Calculated properties

crystal; space group; system; method; remark; volume [Å³/atom]; observed
cubic RuIr3Ga4; Im-3m, cubic; -; DFT-r2SCAN; -; 14; -
rhombohedral Mg2Zn2Se3Te; R3m, rhombohedral; -; DFT-r2SCAN; -; 26; -
orthorhombic silver tetrathiophosphate; Pmn2_1, orthorhombic; +0.5% (100) biaxial strain; PET-MAD-S 1.6 (machine-learned potential); -; 21; unstrained Ag3PS4 (Pmn21): volume 21.32 Å³/atom (diffraction)
tetragonal CrFe2Rh; I4/mmm, tetragonal; -; DFT-PBEsol; doubtful; 12; -
tetragonal ordered Hf0.5Ti0.5O2; I4_1md, tetragonal; ε_[001] = +3.6%, uniaxial; DFT-r2SCAN; -; 12; -
hexagonal LaGeAl; P6_3/mmc, hexagonal; -; DFT-HSE06; -; 23; LaGeAl (I41md): volume 23.23 Å³/atom (diffraction)
monoclinic CaAl2Ge2; C2/m, monoclinic; -; DFT-r2SCAN; -; 22; CaAl2Ge2 (P-3m1): volume 21.68 Å³/atom (293 K, diffraction)
hexagonal YScCS; P6_3mc, hexagonal; -; PET-MAD-S 1.6 (machine-learned potential); -; 17; -
tetragonal Cs2SnCl4Br2; I4/mmm, tetragonal; -; DFT-r2SCAN; -; 34; -
orthorhombic ScMoN3; Pmc2_1, orthorhombic; -; r²SCAN+SOC; -; 12; -
tetragonal SnGe2; I4_1/amd, tetragonal; -; DFT-r2SCAN; -; 27; -
orthorhombic HfTiC; Pmn2_1, orthorhombic; -; HSE03; -; 15; -
LiInSe2; R-3m; -; CAM-B3LYP; -; 22; -
monoclinic Ba2CdB2O6; C2/m, monoclinic; ε_[010] = +1%, uniaxial; DFT-PBEsol; -; 13; -
ZrAuGe2; P4/mmm; -; DFT (LDA); -; 17; -
orthorhombic yttrium orthoaluminate; -; -; rMS-RPBEl; -; 10; YAlO3 (P63/mmc): volume 12.34 Å³/atom (diffraction)
monoclinic Mg2CdHgZn2Te6; P2, monoclinic; -; PET-OMat-S (machine-learned potential); -; 30; -
double perovskite barium zinc tungstate; -; +1.2% (110) biaxial strain; r²SCAN+SOC; -; 14; unstrained Ba2ZnWO6 (Fm-3m): volume 13.37 Å³/atom (diffraction)
tetragonal Ba5Sb2OSe; P4/mmm, tetragonal; -; AM05; -; 37; -
tetragonal Zr4CdGa; I422, tetragonal; ε_[110] = +1%, uniaxial; DFT-PBEsol; -; 21; -
orthorhombic Ru2CuAl; Pmmm, orthorhombic; -; DFT (LDA); -; 13; -
tetragonal BaPtSi3; I4mm, tetragonal; -; optB88-vdW; -; 20; -
hexagonal HfNi6Sn; P-6m2, hexagonal; -; r²SCAN+rVV10; -; 12; -
tetragonal Ti4WCu3; P4/mmm, tetragonal; -; MACE-MPA-0 (machine-learned potential); -; 15; -
BaSr3Mg4; Im-3m; -; HSEsol; -; 37; -
tetragonal PdCu4; I4/m, tetragonal; -; EAM (force field); -; 13; PdCu4 (P42/m): volume 12.44 Å³/atom (diffraction)
Cu3Si; Pmm2; -; HISS; -; 12; -
rhombohedral ordered InAs0.75Sb0.25; R3m, rhombohedral; -1.5% (0001) biaxial strain; PET-OMAD-S (machine-learned potential); -; 29; -
tetragonal Mg5PdAl; P4/mmm, tetragonal; -; revTPSS; -; 20; -
trigonal ZnGa2GeO6; P-3m1, trigonal; -; rVV10; -; 12; -
orthorhombic carbon subsulfide; Cmce, orthorhombic; at 1 GPa; HSE06+D3; -; 20; -
hexagonal TiAg3; P6_3/mmc, hexagonal; +2% (0001) biaxial strain; DFT-r2SCAN; doubtful; 18; -